Compound & Symmetry & System & Theory & V/N [Å3/atom] & experiment \\
\hline
HfZrTi2Mo2N6 & Pm & - & DFT-PBE & 10.6 & - \\
beta-AgI & - & - & DFT-PBEsol & 33.5 & volume 34.03 Å³/atom (diffraction) \\
Al4HfZrC5 & R3m & biaxial ε_∥ = -0.8%, (0001) plane & DFT-PBE & 11.9 & - \\
Ba2YTaO6 & P4/mmm & +1% uniaxial strain along [110] & DFT-PBEsol & 15.1 & - \\
SnSi7 & Cm & +4.5% uniaxial strain along [100] & GFN1-xTB (tight binding) & 23.4 & - \\
Li2La2Ti3O10 & I4/mmm & +2% biaxial strain in the (110) plane & PET-OMat-S (machine-learned potential) & 12.1 & - \\
HgSnSeTe & Ima2 & - & DFT-PBE & 29.8 & - \\
Ru2Si & Pnma & - & PET-OMat-S (machine-learned potential) & 13.2 & - \\
NbW2Mo & Pm & - & PET-OMAD-S (machine-learned potential) & 16.0 & - \\
AlN & - & - & optB88-vdW & 10.7 & volume 10.43 Å³/atom (diffraction) \\
NbGe & F-43m & - & CHGNet 0.3.0 (machine-learned potential) & 25.5 & - \\
MnCo3 & R-3m & biaxial ε_∥ = -0.5%, (0001) plane & SevenNet-0 (machine-learned potential) & 10.2 & - \\
Li2CuP & Fm-3m & - & DFT-PBEsol & 11.9 & Li2CuP (P-3m1): volume 13.68 Å³/atom (diffraction) \\
Li2MnO2F & Cc & biaxial ε_∥ = -2%, (001) plane & CHGNet 0.3.0 (machine-learned potential) & 9.1 & - \\
Na4VSiF12 & R-3m & - & DFT-PBEsol & 12.4 & - \\
fluorite-type CoSi2 & - & - & DFT (LDA) & 12.3 & volume 12.87 Å³/atom (diffraction) \\